SevenNet-l3i5 (machine-learned potential) predicts that indium sulfide (Imm2, No. 44) (under uniaxial strain of -1% in the [100] direction) has a volume per atom of 27.8 A^3/atom. As measured, unstrained In2S3 (R-3c) has a volume of 21.83 Å³/atom (diffraction).
PBEsol predicts that Ru2AgNi (P4mm) has a B0 of 213 GPa.
r²SCAN predicts that CaCd₂ZnTe₄ (I-4, No. 82) has a softest optical mode frequency at q = 0 (negative if unstable) of 37.89 1/cm, a lattice thermal conductivity (κxx + κyy + κzz)/3 at room temperature of 1.858 W m-1 K-1, a 300 K lattice thermal conductivity (LTC) transverse to the c axis of 2.007 W m-1 K-1, a phonon thermal conductivity along the c-axis at room temperature of 1.558 W m-1 K-1 and an orientation-averaged phonon thermal conductivity at room temperature for isotopically pure material of 1.875 W m-1 K-1.
TASK predicts that BeCdSi₂As₄ (I-4, No. 82) (remark: doubtful) has a conduction-band effective mass of 0.34 m_e.